Compound & Symmetry & Case & Functional & Average volume per atom [Å^3/atom] & experiment \\
\hline
InGa3TeSe3 & P3m1, trigonal & +2% uniaxial strain along [11-20] & r2SCAN+D4 & 27.6 & - \\
Cd5PbS5Se & P3m1, trigonal & at 0.5 GPa & r2SCAN meta-GGA & 27.2 & - \\
GdCo9Ge2 & I41/amd, tetragonal & - & PBE+U & 12.8 & - \\
Pb4SnSe4Te & R3m, rhombohedral & -2.25% biaxial strain in the (0001) plane & rev-vdW-DF2 & 29.3 & - \\
bcc Ni & - & - & EAM (force field) & 11.0 & Ni (Fm-3m): volume 10.94 Å³/atom (diffraction) \\
GeHf2O6 & C222, orthorhombic & - & vdW-DF-C09 & 21.6 & - \\
SnGe11 & P3m1, trigonal & - & PET-OMAD-S (machine-learned potential) & 23.7 & - \\
TiMo7 & P2/m & - & EAM (force field) & 15.8 & - \\
WMoO6 & Pmm2 & - & DFT (PBE) & 14.4 & - \\
Al2O3 & R3m, rhombohedral & - & revTPSS & 9.2 & Al2O3 (R-3c): volume 8.47 Å³/atom (diffraction) \\
Zn6S5Se & P3m1, trigonal & - & PET-MAD-S 1.6 (machine-learned potential) & 20.1 & - \\
LiAg3Cl4 & C2/m, monoclinic & +1.5% biaxial strain in the (001) plane & PET-MAD-S 1.6 (machine-learned potential) & 20.7 & - \\
NaZnP & P4/nmm, tetragonal & - & DFT (PBEsol) & 18.3 & - \\
MgCdZn2Te4 & Cm, monoclinic & +0.75% biaxial strain in the (001) plane & DFT-LDA & 30.4 & - \\
ZrTa2 & Fd-3m & - & vdW-DF-cx & 19.8 & - \\
Sr3Ti2SnO9 & P4/mmm & +4.5% biaxial strain in the (001) plane & SevenNet-l3i5 (machine-learned potential) & 13.7 & - \\
LuSi2TaO8 & I-4, tetragonal & +1.2% biaxial strain in the (001) plane & DFT (PBE) & 10.1 & - \\
Y2InN3 & Immm, orthorhombic & - & PET-MAD-S 1.6 (machine-learned potential) & 14.0 & - \\
Al4HfZrC5 & R3m, rhombohedral & +0.75% biaxial strain in the (0001) plane & PET-OMat-S (machine-learned potential) & 12.2 & - \\
HfZrMo2O8 & C222 & - & DFT (PBEsol) & 13.4 & - \\
LiVSi2O6 pyroxene & - & - & PBE+U & 10.8 & volume 10.33 Å³/atom (diffraction) \\
Ga5AlP6 & C222, orthorhombic & - & DFT (PBE) & 20.8 & - \\
ordered CdS0.5Se0.5 & P3m1, trigonal & +2% uniaxial strain along [0001] & PET-MAD-S 1.6 (machine-learned potential) & 27.2 & - \\
Ru7Co & Amm2 & - & PET-OMat-S (machine-learned potential) & 13.4 & - \\